Computed values

Pd2NiSn4 (R-3m), +3% uniaxial strain along [1-100] by PBEsol -> cell volume per atom 20.0 Å^3/atom
WTaN2 (P-6m2) by LDA -> cell volume per atom 10.2 Å^3/atom
MnSn2Te4 (R-3m) by rev-vdW-DF2 -> cell volume per atom 29.9 Å^3/atom
Cu2Mo (I4/mmm) by r2SCAN -> cell volume per atom 12.9 Å^3/atom
Pt2PdCo3 (Amm2) by EAM (force field) -> cell volume per atom 12.8 Å^3/atom
PdAuIn3 (P2/m) by MACE-MPA-0 (machine-learned potential) -> cell volume per atom 21.9 Å^3/atom
ScC2 (C2/m) by PET-OMat-S (machine-learned potential) -> cell volume per atom 11.5 Å^3/atom
Mn2HfP2 (I4/mmm) by r2SCAN -> cell volume per atom 12.8 Å^3/atom
Ga2Ti3 (P4/mbm) by HSE06 -> cell volume per atom 16.2 Å^3/atom
GaNi6Mg (P4/mmm) by r2SCAN -> cell volume per atom 11.4 Å^3/atom
alpha-W, under uniaxial strain of -0.5% in the [110] direction by r2SCAN -> cell volume per atom 15.9 Å^3/atom; vs experiment: unstrained W (Im-3m): volume 15.85 Å³/atom (298 K, diffraction)
Al11Cr4 (P-1), at 8 GPa by r2SCAN (remark: doubtful: the cells may differ in a second way, such as a distortion that only some of them made, so their differences needn't come from the stated change) -> cell volume per atom 13.5 Å^3/atom